First-principles data

[EAM (force field)] intermetallic TaPt₃ (Pm-3m, No. 221), (110) biaxial strain, ε = -2%: energy relative to the unstrained cell = 7.169 meV/atom, mean in-plane stress, positive in tension = -3.357 GPa
[DFT (PBEsol)] SrAgAs (strontium silver arsenide) (P-6m2, No. 187): elastic Debye temperature = 256.1 K; vs experimental value: SrAgAs (P63/mmc): Debye temperature = 220 K (single crystal, calorimetric, low-temperature Cp/T fit with T^3 and T^5 terms)
[HSE06 hybrid DFT] intermetallic Y₂Pd₆In (P-3m1, No. 164): lowest optical phonon at the zone centre (negative if imaginary) = 70.28 cm⁻¹
[TM] D88 Mn₅Ge₃, (0001) biaxial strain, ε = +2.4%: density of states within about 0.4 eV of the Fermi level = 0.574 states/eV per atom, spin polarisation near the Fermi level = -16.97 %, largest spin moment on one atom = 3.185 μB; vs experimental value: unstrained Mn5Ge3 (hexagonal D8_8 Mn5Si3-type, P63/mcm): ordered moment = 2.6 μB (for Mn, magnetometry)
[PET-OMAD-S (machine-learned potential)] Ga₂Al₄N₃P₃ (Cm, No. 8), (100) biaxial strain, ε = -2%: energy relative to the unstrained cell = 8.819 meV/atom, mean in-plane stress, positive in tension = -4.662 GPa
[LDA+SOC] TaV₂Si₆ (tantalum vanadium silicide) (C222, No. 21), at a pressure of 7.5 GPa: density of states within about 0.2 eV of the Fermi level = 0.475 states/eV per atom
[MACE-MPA-0 (machine-learned potential)] CdSbSe2Cl (C2/m) (remark: without LO-TO splitting): top optical phonon = 206 cm-1
[PET-OMat-S (machine-learned potential)] CdSiAs₂ (Amm2, No. 38): transverse speed of sound in a polycrystal = 1.786 km/s, elastic Debye temperature = 202.9 K
[PET-OMat-S (machine-learned potential)] Ca2CuAgCoO2S2 (I-4m2) (remark: without LO-TO splitting): top optical phonon = 565 cm-1
[OFR2] ZrB₁₂ (zirconium boride) (Fm-3m, No. 225), (111) in-plane biaxial strain of +2.4%, no out-of-plane cell relaxation: density of states within about 0.4 eV of the Fermi level = 0.106 states/eV per atom, energy relative to the unstrained cell = 16.35 meV/atom, mean in-plane stress, positive in tension = 13.66 GPa
[MACE-MPA-0 (machine-learned potential)] intermetallic Ru₂Rh₄CoCu (C222, No. 21): shear modulus (Hill average) = 122.6 GPa, Young's modulus (Hill average) = 316.9 GPa, Poisson's ratio (Hill average) = 0.292, longitudinal speed of sound in a polycrystal = 6.077 km/s, transverse speed of sound in a polycrystal = 3.292 km/s, elastic Debye temperature = 459.3 K
[r2SCAN meta-GGA] MnPdP (manganese palladium phosphide) (Pmmn, No. 59), AFM ↑↓↑↓ (remark: doubtful: it includes the strain energy of another functional's geometry): energy relative to the parallel start = 401.5 meV per Mn atom
[r2SCAN meta-GGA] Li2AlGaSSe3 (P1): hole mass (harmonic mean over directions) = 0.610 m_e
[DFT (PBEsol)] Tl₂SeCl₄Br₂ (I4/mmm, No. 139), (001) biaxial strain, ε = +3% (remark: doubtful: two programs disagree under PBEsol): hole mass (harmonic mean over directions) = 2.140 m_e
[DFT (PBEsol)] Y3Rh2CuIn3 (P-62m): density of states within about 0.2 eV of the Fermi level = 0.579 states/eV per atom
[r2SCAN meta-GGA] MgSiO₃ post-perovskite, (001) biaxial strain, ε = -1%: reflectance at 589 nm = 7.544 %, refractive index at 589 nm = 1.757, extinction coefficient at 589 nm = 0.000, refractive index at 193 nm = 1.966, extinction coefficient at 193 nm = 0.038; vs experimental value: unstrained MgSiO3 (enstatite (orthorhombic)): refractive index = 1.65 (at 589 nm, single value)
[MACE-MPA-0 (machine-learned potential)] GeSe (Pmma) (remark: doubtful: it includes the strain energy of another functional's geometry): energy of formation = -0.20 eV/atom; vs experimental value: GeSe (Pnma): formation enthalpy = -50.3 kJ/mol (298.15 K)
[r2SCAN meta-GGA] YCoIn5 (P4/mmm), +2.4% uniaxial strain along [001], other dimensions held: mean distance to the nearest neighbour = 2.848 Å, shortest distance from Y to its first shell of neighbours = 3.217 Å, longest distance from Y to its first shell of neighbours = 3.279 Å
[HSE06+D3(BJ)] HgVS₂ (mercury vanadium sulfide) (Pmc2₁, No. 26), FM state: net moment = 0.31 μB/atom
[SevenNet-0 (machine-learned potential)] BaScB₂O₆ (R-3, No. 148), [1-100] axis strained uniaxially by +1%: volume = 13.7 Å³/atom
[DFT (PBEsol)] intermetallic Ti₃Fe₄In (P4/mmm, No. 123): density of states within about 0.2 eV of the Fermi level = 0.676 states/eV per atom
[r2SCAN meta-GGA] PdInF₆ (palladium indium fluoride) (P-1, No. 2): lattice constant a = 5.033 Å, lattice constant b = 5.088 Å, lattice constant c = 5.578 Å, density = 5.121 g/cm³, mean distance to the nearest neighbour = 1.995 Å, shortest distance from Pd to its first shell of neighbours = 1.966 Å
[DFT (PBEsol)] CdLi₂SiTe₄ (I-42m, No. 121): volume = 29.7 Å³/atom
[r2SCAN meta-GGA] intermetallic Zr₂Ta₂NbCo (C2/m, No. 12), uniaxially strained by +2% along [001], zero transverse strain: mean distance to the nearest neighbour = 2.791 Å, shortest distance from Zr to its first shell of neighbours = 3.062 Å, longest distance from Zr to its first shell of neighbours = 3.416 Å